First-principles data

At the TM level, orthorhombic Au7Cu (Fmmm) shows a volume per atom of 16 Å³/atom.
At the DFT-PBEsol level, rhombohedral TaV2C2 (R-3m) (+0.8% biaxial strain in the (11-20) plane) shows a volume per atom of 11 Å³/atom.
At the BEEF-vdW level, Fe3Pd (P2/m) shows a volume per atom of 13 Å³/atom. Experimentally, Fe3Pd (Pm-3m) has a volume of 13.91 Å³/atom (diffraction).
At the r²SCAN+rVV10 level, rhombohedral Sb2Se2Te (R3m) shows a volume per atom of 29 Å³/atom. As measured, it has a volume of 28.79 Å³/atom (diffraction).